First-principles data

orthorhombic CuGaF4 [Cmmm]; PBEsol; mean atomic volume 12.5 Å3/atom
trigonal ordered In0.5Ga0.5Sb [P3m1]; LDA; wavenumber of the lowest-lying optical phonon at the Brillouin zone centre (negative if imaginary) 31.82 cm⁻¹
monoclinic ZrSnS2Se2 [Cm], +2.4% biaxial strain in the (100) plane, other dimensions held; PBE+D3(BJ); ΔE vs. the undeformed cell 9.520 meV per atom; average in-plane normal stress (+ tensile, − compressive) 2.774 GPa
L12 Pt3Ga; PBEsol+SOC; electronic DOS in a window of about ±0.2 eV centered on the Fermi energy 0.630 states/eV per atom; average vF 3.227 10⁵ m/s
antifluorite Mg2Ge [Fm-3m], at 1.5 GPa; r2SCAN+rVV10; average electron effective mass 0.24 m₀; vs experimental value: Mg2Ge (CaF2 type, Fm-3m) at ambient pressure: electron mass = 0.18 m_e (lowest conduction subband at X)
trigonal W3VS7Se [P3m1]; optB88-vdW; total magnetic moment per atom 0.06 Bohr magnetons per atom
Cd2SeTe [R3m]; bond-order (force field); mean atomic volume 30.7 Å3/atom
hexagonal InTe [P6_3/mmc]; r2SCAN+D3(BJ); mean atomic volume 36.1 Å3/atom; vs experimental value: InTe (Fm-3m): volume = 29.22 Å³/atom (diffraction)
monoclinic ordered Sn0.5Ge0.5 [P2]; LAK (remark: doubtful: it includes the strain energy of another functional's geometry); heat of formation 0.46 eV per atom
tetragonal La2CoO4 [I4/mmm], +2% uniaxial strain along [100], other dimensions held; PBE (remark: doubtful); total magnetic moment per atom 0.31 Bohr magnetons per atom
rutile VO2; PBEsol; electronic DOS in a window of about ±0.2 eV centered on the Fermi energy 0.521 states/eV per atom; DOS spin polarization near EF 91.15 %; maximum local spin moment 0.820 Bohr magnetons
monoclinic ordered Sc0.5In0.5N [C2/m]; SevenNet-0 (machine-learned potential); mean atomic volume 12.3 Å3/atom
Bi3ScSe3Te3, two-dimensional (2D) nanosheet; HSE06 (remark: doubtful); ionisation energy 6.16 eV
AsP, two-dimensional (2D) nanosheet, +0.75% biaxial strain in its plane; PBE+D3; ionisation energy 4.59 eV
1T-HfSe2 [P-3m1]; optB88-vdW; modulus of rigidity (Hill average) 24.92 GPa; Hill Young's modulus EH 61.43 GPa; elastic stiffness c11 120.6 GPa; elastic stiffness c12 25.58 GPa; elastic stiffness c13 12.27 GPa
B19 WIr; r²SCAN (remark: doubtful: it includes the strain energy of another functional's geometry); heat of formation -0.29 eV per atom
rhombohedral InGa6As7 [R3m]; GFN1-xTB (tight binding); mean atomic volume 24.2 Å3/atom
VReS2Te2 [P-6m2]; r2SCAN+D3(BJ); electronic DOS in a window of about ±0.2 eV centered on the Fermi energy 0.385 states/eV per atom; DOS spin polarization near EF -14.73 %; maximum local spin moment 0.958 Bohr magnetons
FeSi-type CoSi, -2% biaxial strain in the (001) plane; PBEsol; ΔE vs. the undeformed cell 12.55 meV per atom; average in-plane normal stress (+ tensile, − compressive) -9.686 GPa
tetragonal CaMnBi2 [P4/nmm]; PBEsol; electronic DOS in a window of about ±0.2 eV centered on the Fermi energy 0.351 states/eV per atom; maximum local spin moment 3.631 Bohr magnetons; vs experimental value: ordered moment = 3.68 μB (single crystal, for Mn, 50 K, single-crystal neutron diffraction)
8H-ZnS [P6_3mc]; PBE; average electron effective mass 0.17 m₀; vs experimental value: ZnS (phase not stated): electron mass = 0.28 m_e (300 K)
monoclinic Sn2GeSiO8 [Pm]; PBEsol; average electron effective mass 0.24 m₀
Mg2AgCd [Fm-3m], at 8 GPa; PBEsol (remark: without LO-TO splitting); ω_max(Γ) 268 cm⁻¹
orthorhombic MgVO3 [Cmcm]; r²SCAN; mean atomic volume 13.9 Å3/atom; vs experimental value: MgVO3 (Cmmm): volume = 13.88 Å³/atom (diffraction)
tetragonal Ru4PtNi3 [P4/mmm], on the lattice of Fe4PtNi3; PBEsol; mean nearest-neighbour distance 2.487 Å; Ru-site bond length averaged over the 12 nearest neighbours 2.531 Å
InH2F [P4/mmm]; PET-MAD-S 1.6 (machine-learned potential); mean atomic volume 15.0 Å3/atom
monoclinic Pt7NiGe3Si5 [Pm], +2.4% biaxial strain in the (001) plane, other dimensions held; r²SCAN; theoretical bandgap 0.00 eV
GaSe [P-6m2]; r2SCAN+D3(BJ); heat of formation -0.69 eV per atom; vs experimental value: formation enthalpy = -159 kJ/mol, or -0.824 eV/atom (298 K)
trigonal Ge3C [P3m1]; PBEsol; heat of formation 0.53 eV per atom
La3TiAl2O9 [Cmmm]; r2SCAN+rVV10; electronic DOS in a window of about ±0.4 eV centered on the Fermi energy 0.190 states/eV per atom; DOS spin polarization near EF 58.97 %
tetragonal ordered Ga0.5Al0.5Sb [P-4m2]; PBEsol+D3(BJ); wavenumber of the lowest-lying optical phonon at the Brillouin zone centre (negative if imaginary) 52.93 cm⁻¹
tetragonal Sr2MnCoO6 [P4/mmm], -1.5% biaxial strain in the (110) plane, other dimensions held; PET-OMat-S (machine-learned potential); ΔE vs. the undeformed cell 5.013 meV per atom; average in-plane normal stress (+ tensile, − compressive) -4.880 GPa